magnesite (MgCO3) (space group R-3c), +0.8% biaxial strain in the (10-10) plane; PBEsol (remark: without LO-TO splitting); highest Γ-point phonon frequency: 1444 cm^-1 [expt.: unstrained MgCO3 (R-3c): highest zone-centre phonon = 1446 cm⁻¹ (single crystal, Raman)]
B3 beryllium telluride, +0.5% uniaxial strain along [111]; PBEsol; mh* (harmonic average over directions): 0.278 m_0; Hill shear modulus: 41.16 GPa; Young's modulus (Voigt–Reuss–Hill average): 100.6 GPa; strain-induced change in total energy: 0.156 meV/atom; uniaxial stress (+ tensile, − compressive): 0.600 GPa
Al3BN4 (space group P-43m); PBEsol; lattice thermal conductivity (κxx + κyy + κzz)/3 at 300 K: 105.4 W m-1 K-1; average lattice thermal conductivity of the isotopically pure crystal at 300 K: 106.4 W m-1 K-1
MoW2 (space group I4/mmm); PET-OMAD-S (machine-learned potential) (remark: without LO-TO splitting); highest Γ-point phonon frequency: 248 cm^-1
AlBP2 (space group P-4m2); LDA (remark: without LO-TO splitting); highest Γ-point phonon frequency: 680 cm^-1
Cs3Br2Cl (space group P-3m1); LDA; bulk modulus K: 22 GPa
lonsdaleite silicon, at 8 GPa; PET-OMat-S (machine-learned potential); cell volume per atom: 18.9 Å³/atom [expt.: Si (Fd-3m) at ambient pressure: volume = 20.02 Å³/atom (diffraction)]
hcp Y (space group P63/mmc), at 3 GPa; r2SCAN; cell volume per atom: 31.3 Å³/atom [expt.: Y (P63/mmc) at ambient pressure: volume = 33.18 Å³/atom (diffraction)]